At the DFT (PBEsol) level, CsPH (P1, triclinic) shows a calculated maximum gap around the Fermi energy of 1.913 eV and a calculated electronic gap between occupied and empty levels of 1.913 eV.

At the hybrid DFT (HSE06) level, zinc at the titanium position in tetragonal SrTiO₃ (I4/mcm, tetragonal) (substitution level 1/8) shows a calculated maximum gap around the Fermi energy of 2.393 eV, a calculated electronic gap between occupied and empty levels of 0.000 eV, a total spin moment per cell of 2 μ_B and a largest single-site spin moment (m_max) of 0.194 μ_B. Experiment gives SrTiO3 (perovskite, I4/mcm) a band gap of 3.25 eV (single crystal, 8 K, time-gated photoluminescence).

At the TASK level, Cs2MnCl6 (Fm-3m) shows a calculated maximum gap around the Fermi energy of 1.386 eV and a calculated electronic gap between occupied and empty levels of 1.386 eV.

According to DFT (PBEsol), Se substituting for N in CaMg2N2 (P-3m1) (1 in 12) has a calculated maximum gap around the Fermi energy of 1.856 eV and a calculated electronic gap between occupied and empty levels of 0.000 eV. In experiments on undoped CaMg2N2 (trigonal P-3m1), the band gap is 3.2 eV (powder, 300 K, diffuse reflectance).

According to revM06, K₂PbZrSe₄ (P2/m, monoclinic) has a calculated maximum gap around the Fermi energy of 2.595 eV and a calculated electronic gap between occupied and empty levels of 2.595 eV.

According to hybrid DFT (HSE06), Bi substituting for Sr in Sr2AsI (R-3m) (1 in 14) has a calculated maximum gap around the Fermi energy of 1.358 eV, a calculated electronic gap between occupied and empty levels of 0.493 eV, a total spin moment per cell of 1 μ_B and a largest single-site spin moment (m_max) of 0.166 μ_B.

At the hybrid DFT (HSE06) level, Ge substituting for As (next to 3 Al and 1 Ga) in GaAl4PAs4 (Cm) (1 in 20) shows a calculated maximum gap around the Fermi energy of 1.742 eV and a calculated electronic gap between occupied and empty levels of 0.000 eV.

According to DFT (r2SCAN), silicon at the gallium position (4-fold site) in Ga₄AlN₃P₂ (C2, monoclinic) (substitution level 1/12) has a calculated maximum gap around the Fermi energy of 1.879 eV and a calculated electronic gap between occupied and empty levels of 0.000 eV.

According to DFT (PBEsol), a neutral mercury antisite on the zinc site (site 4 of 5) in HgZn₅S₆ (P3m1, trigonal) (supercell size: 48 atoms) has a calculated maximum gap around the Fermi energy of 0.901 eV and a calculated electronic gap between occupied and empty levels of 0.901 eV.

According to B1WC, MgZn₆Se₅Te₂ (R3m, rhombohedral) has a calculated maximum gap around the Fermi energy of 1.170 eV and a calculated electronic gap between occupied and empty levels of 1.170 eV.

According to TASK, SiGe (P1) has a calculated maximum gap around the Fermi energy of 1.002 eV and a calculated electronic gap between occupied and empty levels of 1.002 eV. In the lab, Si0.5Ge0.5 (alloy, amorphous) shows an optical gap of 1.45 eV (film, hydrogenated a-Si,Ge:H, about 50 at.% Ge, glow discharge, Tauc plot).

According to hybrid DFT (HSE06), tin at the magnesium position in MgC₂ (P4₂/mnm, tetragonal) (substitution level 1/8) has a calculated maximum gap around the Fermi energy of 1.802 eV and a calculated electronic gap between occupied and empty levels of 1.410 eV.

According to hybrid DFT (HSE06), chlorine at the sulfur position in KLiS (P6₃/mmc, hexagonal) (substitution level 1/8) (remark: doubtful: the moment doesn't fit the electron count, so bands are partly filled on this k-mesh) has a calculated maximum gap around the Fermi energy of 2.954 eV, a calculated electronic gap between occupied and empty levels of 0.000 eV, a total spin moment per cell of 0.750 μ_B and a largest single-site spin moment (m_max) of 0.008 μ_B.

At the hybrid DFT (HSE06) level, wolframite-type ScTaO4 (P2/c) shows a calculated maximum gap around the Fermi energy of 5.834 eV and a calculated electronic gap between occupied and empty levels of 5.834 eV.

According to SCAN0, antimony at the tellurium position in Li₂BaSiTe₄ (I-42m, tetragonal) (substitution level 1/16) (remark: doubtful) has a calculated maximum gap around the Fermi energy of 1.587 eV.

According to GW (G0W0@r2SCAN), rubidium at the cesium position (5-fold site) in Cs₃MnO₃ (P1, triclinic) (substitution level 1/12) has a calculated maximum gap around the Fermi energy of 3.074 eV and a calculated electronic gap between occupied and empty levels of 3.074 eV.